MoN [No. 186] / MACE-MPA-0 (machine-learned potential) / average volume per atom: 12.0 Å^3/atom
filled skutterudite LaFe4Sb12, +2.25% isotropic strain within the (111) plane / DFT-PBEsol / average volume per atom: 22.5 Å^3/atom
Nb4Mn5Fe3 [Amm2] / DFT-PBE / average volume per atom: 13.2 Å^3/atom
Mn3PtZn4 [Cmmm], spins alternating (100) planes / DFT-PBEsol / average volume per atom: 13.2 Å^3/atom
CoZr3Ni2Si3 [P3m1] / DFT-PBE / average volume per atom: 16.8 Å^3/atom
InS [No. 225], 1 GPa / DFT-PBEsol / average volume per atom: 21.4 Å^3/atom [observed: InS (Pnnm) at ambient pressure: volume = 23.29 Å³/atom (diffraction)]
MoHf2C3 [No. 186], +4.5% [11-20] uniaxial strain / PET-OMat-S (machine-learned potential) / average volume per atom: 14.6 Å^3/atom
Sr2NiWO6 [I4/m] / CHGNet 0.3.0 (machine-learned potential) / average volume per atom: 12.8 Å^3/atom [observed: volume = 12.22 Å³/atom (diffraction)]
trigonal LiNbO3, +0.8% isotropic strain within the (10-10) plane / PET-OMAD-S (machine-learned potential) / average volume per atom: 10.6 Å^3/atom [observed: unstrained LiNbO3 (R3c): volume = 10.62 Å³/atom (293 K, diffraction)]
Au2GaAl3 [No. 47], 9 GPa / PET-OMAD-S (machine-learned potential) / average volume per atom: 17.2 Å^3/atom
MnO [No. 119], -1.5% isotropic strain within the (001) plane / SevenNet-0 (machine-learned potential) (remark: doubtful: it relaxed to a cell whose proportions differ from the given one's by over 8%) / average volume per atom: 14.0 Å^3/atom [observed: unstrained MnO (Fm-3m): volume = 10.98 Å³/atom (diffraction)]
K2CdF2Br2 [No. 123] / rev-vdW-DF2 / average volume per atom: 27.4 Å^3/atom
CsGaO2 [No. 227], 15 GPa / DFT (r2SCAN) / average volume per atom: 16.5 Å^3/atom
CdZnS2 [No. 115] / DFT (r2SCAN) / average volume per atom: 22.2 Å^3/atom
Mn2Fe2CoNi3 [No. 99], +1.5% isotropic strain within the (001) plane / PET-OMat-S (machine-learned potential) / average volume per atom: 11.3 Å^3/atom
Pb3SnSe4 [No. 123] / DFT (LDA) / average volume per atom: 26.6 Å^3/atom